PtTa5 [C2/m] / GGA-PBEsol / calculated E_gap: 0.0 eV
Mn3Si [Pm-3n], in the unit cell of Mo3Si / OFR2 / calculated E_gap: 0.0 eV; vs experiment: unstrained Mn3Si (Fm-3m): band gap 0 eV (metallic, no gap)
C10H14O4Pt [P-1] / TASK / calculated E_gap: 2.9 eV
ordered PbSn0.5Si0.5P2 [I-4] / MS0 (remark: doubtful: the gap is so narrow that the bands may be crossed or inverted) / calculated E_gap: 0.1 eV
C9H7Bi3 [P-1] / r²SCAN+D3(BJ) / calculated E_gap: 0.0 eV
HfWO4 [P213] / HSE / calculated E_gap: 0.0 eV
Ba2SbBr [R-3m], in the unit cell of Ba2BiBr / AM05 / calculated E_gap: 1.1 eV
ordered Mg0.5Zn0.5GaAlO4 [Imm2], -0.5% (001) biaxial strain / PBE0 / calculated E_gap: 6.2 eV
ZnCN2 [R-3m], +2% axial strain in the [1-100] direction / r²SCAN+rVV10 / calculated E_gap: 2.4 eV; vs experiment: unstrained ZnCN2 (I-42d): band gap 4.32 eV (indirect gap)
AgCsO [I4/mmm] / HSE / calculated E_gap: 2.7 eV
CoRuSi4 [R-3m], at 15 GPa / r²SCAN / calculated E_gap: 0.0 eV
ScHI2 [R3m], strained +1.5% in shear between [1-100] and [0001] / rVV10 / calculated E_gap: 1.9 eV
Hf4GaO8 [F-43m], -1.5% biaxial strain in the (001) plane, other dimensions held / HSE / calculated E_gap: 0.0 eV
CuNiPdY3Si3 [P-6], +2.4% (0001) biaxial strain / HSE / calculated E_gap: 0.0 eV
C4O2S4 [P21/c] / HSE06+D3 / calculated E_gap: 3.6 eV
In3Ga2AlP6 [Pm], +2.25% shear strain between [010] and [100] / HSE06@PBE / calculated E_gap: 1.9 eV